Calculated properties

formula & symmetry & case & theory & remark & result & experiment \\
\hline
MoO₆W & Pmm2 & - & r2SCAN meta-GGA & doubtful: it includes the strain energy of another functional's geometry & formation energy -2.19 eV per atom & - \\
NbS₄Ta & P-3m1 & +2.4% uniaxial strain parallel to [1-100] & PBE+D3(BJ) & - & mean transverse strain -0.414 % & - \\
B₄CoFeNi₂ & Pm & - & DFT (PBE) & doubtful: it includes the strain energy of another functional's geometry & formation energy -0.31 eV per atom & - \\
Al₄Co & I4/m & +0.8% uniaxial strain parallel to [001] & EAM (force field) & - & energy relative to the unstrained cell 0.275 meV/atom; uniaxial stress, positive in tension 0.715 GPa & - \\
CaLa2Zr & P-3m1 & - & DFT (PBE) & - & lattice constant a 3.583 Å; lattice constant c 12.21 Å; density 5.005 g/cm³; mean distance to the nearest neighbour 3.440 Å & - \\
AlGaN₂ & P3m1 & (0001)-plane biaxial strain: -1% & DFT (PBE) & - & hole mass (harmonic mean over directions) 0.597 m_e & - \\
CuAu-ordered Ga2SbAs & P-4m2 & +2.25% biaxial strain in the (100) plane, other dimensions held & PET-OMAD-S+D3(BJ) (machine-learned potential) & without LO-TO splitting & highest zone-center phonon 236 cm⁻¹ & - \\
AlGaInO₆Y & R3 & - & DFT (PBEsol) & - & volume 10.7 Å³ per atom & - \\
GeSiCSn & Pmn21 & -2% uniaxial strain along [001] & HSE06 hybrid DFT & - & theoretical smallest direct gap 0.782 eV & - \\
Fe₃Li₄NiO₈ & R-3m & - & PBE+U & - & formation energy -1.84 eV per atom & - \\
Al₃AsP₂ & I-4m2 & - & PET-OMAD-S (machine-learned potential) & - & volume 21.2 Å³ per atom & - \\
Ga₂O₃ & R3m & - & DFT (PBEsol) & - & density 6.056 g/cm³; mean distance to the nearest neighbour 1.946 Å; lattice constant a 3.153 Å; lattice constant c 17.91 Å; shortest distance from Ga to another atom 1.821 Å & Ga2O3 (alpha, R-3c): density = 6.44 g/cm³ \\
BN & Fm-3m & - & DFT (PBEsol) & - & volume 5.3 Å³ per atom & BN (F-43m): volume = 5.91 Å³/atom (diffraction) \\
Cd5SeTe4 & R3m & - & MACE-MPA-0 (machine-learned potential) & - & elastic constant C44 9.99 GPa & - \\
CdCuO₃Sr & Imm2 & - & DFT (PBE) & - & theoretical band gap 0.00 eV & - \\
AlB7As8 & Pmm2 & - & r2SCAN+D4 & - & electron effective mass 0.33 electron masses & - \\